Formula; Symmetry; Case; Theory; Result; measured
NiAs-type aluminum arsenide; #194; Mn_Al, 1 in every 18 substituted; r2SCAN meta-GGA; "lattice constant a 3.756 Å; lattice constant c 5.909 Å; mean distance from the doped site to its 6 nearest neighbours 2.632 Å; change in volume per atom -0.122 %"; -
AuAlS2; #13; -; r2SCAN meta-GGA; "lattice constant a 6.961 Å; lattice constant b 3.553 Å; lattice constant c 6.134 Å; density 6.359 g/cm³; mean distance to the nearest neighbour 2.346 Å; β of the conventional cell 97.31 °"; -
TaRh3; #194; -; r2SCAN meta-GGA; "lattice constant a 5.498 Å; lattice constant c 4.407 Å; density 14.09 g/cm³; mean distance to the nearest neighbour 2.709 Å; mean distance from Rh to its 12 nearest neighbours 2.730 Å"; -
In6AlAs4Sb3; #8; Sn_In (site 3 of 6), 1 in every 18 substituted; r2SCAN meta-GGA; "lattice constant a 7.693 Å; lattice constant b 4.443 Å; lattice constant c 25.29 Å; mean distance from the doped site to its 4 nearest neighbours 2.686 Å; change in volume per atom 0.610 %"; -
Pd7InBi2Te2; #139; -; r2SCAN meta-GGA; "lattice constant a 3.984 Å; lattice constant c 32.06 Å"; -
PtAg15; #187; -; DFT (PBEsol); "lattice constant a 5.711 Å; lattice constant c 9.381 Å"; -
In3GaAs4; #38; B_Ga, 1 in every 4 substituted; r2SCAN meta-GGA; "lattice constant a 4.198 Å; lattice constant b 16.75 Å; lattice constant c 11.95 Å; mean distance from the doped site to its 4 nearest neighbours 2.194 Å; change in volume per atom -2.685 %"; -
Y3CuO6; P-1; Er substituting for Y (6-fold site), 1 in 9; DFT (PBEsol); "lattice constant a 3.557 Å; lattice constant b 5.359 Å; lattice constant c 6.781 Å; mean distance from the doped site to its 6 nearest neighbours 2.243 Å; change in volume per atom -0.191 %"; -
Sr4Ca3; -; (110) surface slab, roughly 10 Å in thickness, corresponding to a {110} face of the cubic parent; DFT (PBEsol); "lattice constant a 6.466 Å; lattice constant b 31.09 Å; mean distance to the nearest neighbour 3.759 Å; height between the outermost atoms 6.371 Å"; -
Ba3NiO4; #167; P_O (next to 6 Ba), 1 in every 16 substituted; r2SCAN meta-GGA; "lattice constant a 8.046 Å; lattice constant c 16.56 Å; mean distance from the doped site to its 6 nearest neighbours 3.014 Å; change in volume per atom 4.963 %"; -
LuH2O2Cl; Pnma; -; HSE06 hybrid DFT; "lattice constant a 12.78 Å; lattice constant b 3.519 Å; lattice constant c 6.238 Å"; a = 12.609, b = 3.509, c = 6.184 Å (140 K, diffraction, on the paper's own axes)
Sc3Zn4Si2; P-62m; -; r2SCAN meta-GGA; "lattice constant a 6.461 Å; lattice constant c 4.087 Å; density 5.087 g/cm³; mean distance to the nearest neighbour 2.605 Å; shortest distance between two atoms 2.498 Å"; -